First-principles data

Calculations on the calcium indium sulfide Ca2In2S5 [P-3m1, no. 164] ((0001) plane strained biaxially by -0.8%) with vdW-DF2 yield a V/N of 26.9 Å³/atom.

Calculations on La3Sb2Se [P-3m1] with PET-OMat-S (machine-learned potential) yield a V/N of 32.8 Å³/atom.

Calculations on zincblende InN ((001) plane strained biaxially by -2.4%) with DFT-LDA yield a V/N of 14.7 Å³/atom. In experiments on unstrained InN (P63mc), the volume is 15.39 Å³/atom (diffraction).

With rev-vdW-DF2, we obtain for the copper aluminum telluride CuAlTe2 [R3m, no. 160] (under uniaxial strain of +4.5% in the [1-100] direction) a V/N of 29.0 Å³/atom.

Calculations on TaNiCuZn [F-43m] with r2SCAN+rVV10 yield a V/N of 13.0 Å³/atom.

With r2SCAN meta-GGA, we obtain for the titanium sulfide Ti3S [R-3c, no. 167] a V/N of 17.0 Å³/atom.

With r2SCAN meta-GGA, we obtain for Sr2Ni2SiGe5 [Amm2, no. 38] a V/N of 18.7 Å³/atom.

Calculations on the lanthanum indium silicide LaInSi2 [P-3m1, no. 164] ((11-20) plane strained biaxially by -1.5%) with DFT (PBEsol) yield a V/N of 22.5 Å³/atom.

With r2SCAN-L, we obtain for Ta2CoNi3 [R-3m] a V/N of 12.7 Å³/atom.

With r2SCAN+D3(BJ), we obtain for Mg4SiGeO8 [P3m1, no. 156] a V/N of 10.6 Å³/atom.

With PET-OMat-S (machine-learned potential), we obtain for Sn2Ge2S3Se [Cm] (+2% biaxial strain in the (001) plane) a V/N of 24.9 Å³/atom.

Calculations on WSCl4 [P-1] (at 1.5 GPa) with HSE06+D3(BJ) yield a V/N of 23.0 Å³/atom. As measured, WSCl4 (P-1) at ambient pressure has a volume of 26.27 Å³/atom (diffraction).

Calculations on ordered Sc0.5Al0.5N [P4/mmm, no. 123] with SCAN yield a V/N of 10.0 Å³/atom.

With r2SCAN meta-GGA, we obtain for the rubidium tin antimonide RbSnSb [P3m1, no. 156] a V/N of 39.1 Å³/atom.

With DFT (PBEsol), we obtain for Cs4AuCuAs2 [C2/m] (+0.75% uniaxial strain along [100]) a V/N of 34.0 Å³/atom.

With HSE06 hybrid DFT, we obtain for Ca2MoInN [P4/mmm] a V/N of 20.9 Å³/atom.

With PET-MAD-S 1.6+D3(BJ) (machine-learned potential), we obtain for BSiPN4 [R3, no. 146] ((10-10) plane strained biaxially by +1.5%) a V/N of 11.9 Å³/atom.

Calculations on the W-Ni compound WNi8 [I4/mmm, no. 139] with HSE06 hybrid DFT yield a V/N of 10.9 Å³/atom.

With PET-OMAD-S (machine-learned potential), we obtain for cubic double perovskite Sr2AlNbO6 ((111) plane strained biaxially by +1%) a V/N of 11.9 Å³/atom.

Calculations on ordered Cu3Sn0.5Ge0.5 [P-6m2, no. 187] with DFT (PBEsol) yield a V/N of 13.1 Å³/atom.

Calculations on Ca2P2O7 [C2/m, no. 12] with optB88-vdW yield a V/N of 13.2 Å³/atom. In experiments on Ca2P2O7 (P41), the volume is 12.27 Å³/atom (diffraction).

With MACE-MPA-0+D3(BJ) (machine-learned potential), we obtain for the scandium aluminum tungsten oxide ScAlWO6 [P-31c, no. 163] a V/N of 10.7 Å³/atom.

Calculations on the Zr-V-Sn compound ZrVSn [I4/mmm, no. 139] with r2SCAN+SOC yield a V/N of 19.6 Å³/atom.

Calculations on MgZnSb2O7 [C2, no. 5] with DFT (PBEsol) yield a V/N of 13.9 Å³/atom.

With HSE06 hybrid DFT, we obtain for the Zr-Sn-Ni compound ZrSnNi4 [F-43m, no. 216] (2.5 GPa) a V/N of 13.3 Å³/atom.

Calculations on Ti5AlMo3Ni3 [Cmm2] with HISS yield a V/N of 14.3 Å³/atom.

With r2SCAN meta-GGA, we obtain for ordered Rb0.5Li0.5O [P63/mmc, no. 194] a V/N of 14.1 Å³/atom.

Calculations on the lanthanum palladium silicide LaPd2Si [R-3m, no. 166] with TM yield a V/N of 19.7 Å³/atom.

Calculations on the Ba-Ni-Cu compound BaNiCu [P-6m2, no. 187] with SG4 yield a V/N of 22.1 Å³/atom.

Calculations on the Pt-Cu-Al compound PtCuAl6 [P4/mmm, no. 123] with DFT (PBEsol) yield a V/N of 14.8 Å³/atom.

With r2SCAN+rVV10, we obtain for SrGe2I6 [C2/m] a V/N of 39.0 Å³/atom.

Calculations on the La-Ag-Cu compound La2AgCu [Amm2, no. 38] with DFT (PBEsol) yield a V/N of 25.5 Å³/atom.